| Compound | Symmetry | System | Theory | Result | experiment |
|---|---|---|---|---|---|
| Ru2Co3Au3 | No. 99 | uniaxial strain ε = -1% along [100] | PBEsol | unit-cell parameter c 7.430 Å; calculated density 14.62 g/cm³; average nearest-neighbour interatomic distance 2.548 Å; shortest Co–neighbor distance in the first coordination shell 2.452 Å; longest center-to-vertex distance in the Co coordination polyhedron 2.793 Å; average strain perpendicular to the loading direction 0.424 % | - |
| W3MoTe8 | No. 187 | uniaxial strain ε = -2.4% along [11-20] | rev-vdW-DF2 | unit-cell parameter c 28.34 Å; calculated density 9.215 g/cm³; average nearest-neighbour interatomic distance 2.724 Å; shortest W–neighbor distance in the first coordination shell 2.726 Å; longest center-to-vertex distance in the W coordination polyhedron 2.742 Å; average strain perpendicular to the loading direction 0.449 % | - |
| Na5NiSO2 | No. 123 | +1% (100) biaxial strain | PBEsol | unit-cell parameter c 8.073 Å; calculated density 2.343 g/cm³; average nearest-neighbour interatomic distance 2.197 Å; shortest S–neighbor distance in the first coordination shell 3.022 Å; longest center-to-vertex distance in the S coordination polyhedron 3.230 Å; ε_zz (z normal to the (100) plane) -0.424 % | unstrained Na5NiSO2 (P4/mmm): a = 4.582, c = 8.141 Å (diffraction) |
| Cu3In2AlO6 | No. 164 | +1% (10-10) biaxial strain | PBEsol | unit-cell parameter c 17.51 Å; calculated density 5.999 g/cm³; average nearest-neighbour interatomic distance 1.910 Å; shortest O–neighbor distance in the first coordination shell 1.846 Å; longest center-to-vertex distance in the O coordination polyhedron 2.039 Å; ε_zz (z normal to the (10-10) plane) -1.044 % | - |